Simulation summary

We ran CHGNet 0.3.0 (machine-learned potential) on Ru3Ni [I4/mmm] (at 2 GPa) and found that its volume per atom is 13.1 A^3/atom.
We ran PBEsol on ScSeF [P63mc] and found that its volume per atom is 17.2 A^3/atom.
We ran HSE06 on Al1 Pt2 Ti1 [P4/mmm] and found that its volume per atom is 14.6 A^3/atom.
When Sc2Cu2GeSiSb2 [P-4m2] is calculated with r²SCAN+SOC, the volume per atom is 18.4 A^3/atom.
We ran SevenNet-0 (machine-learned potential) on Co1 Nb5 W4 [P4/mmm] ((100) plane strained biaxially by +3%) (remark: not the ground state) and found that its volume per atom is 16.9 A^3/atom.
When Co2 N1 Ni1 Pt1 [P4/mmm] (pressure: 10 GPa) is calculated with r²SCAN, the volume per atom is 10.4 A^3/atom.
We ran PET-MAD-S 1.6 (machine-learned potential) on Se1 Zn1 and found that its volume per atom is 22.7 A^3/atom. When it is measured, the volume is 22.76 Å³/atom (diffraction).
We ran GAM on Ga1 I4 In2 Rb1 [P2/m] and found that its volume per atom is 48.1 A^3/atom.
When Cl3 Mo1 [Pm-3m] is calculated with r²SCAN, the volume per atom is 27.2 A^3/atom. Experiment gives Cl3 Mo1 (C2/c) a volume of 22.32 Å³/atom (diffraction).
When Au5FCl4 [I4/mmm] is calculated with r²SCAN, the volume per atom is 27.7 A^3/atom.
We ran rigid-ion Morse (force field) on SiGeO4 [P21] and found that its volume per atom is 17.7 A^3/atom.
When Cu2 S4 Sn1 Zn1 [Fmm2] is calculated with r²SCAN, the volume per atom is 19.8 A^3/atom. When Cu2 S4 Sn1 Zn1 (I-4) is measured, the volume is 20.02 Å³/atom (293 K, diffraction).
We ran r²SCAN on Pt5Ag3 [Amm2] (-1% biaxial strain in the (001) plane) and found that its volume per atom is 15.7 A^3/atom.
We ran PBEsol on Mn5 Ru1 [Amm2] and found that its volume per atom is 10.9 A^3/atom.
When Mn2Hg5Ga [Pbam] is calculated with PET-OMat-S (machine-learned potential) (remark: not the ground state), the volume per atom is 21.8 A^3/atom.
We ran r²SCAN+rVV10 on Co3 Pt2 Si4 [P3m1] and found that its volume per atom is 13.5 A^3/atom.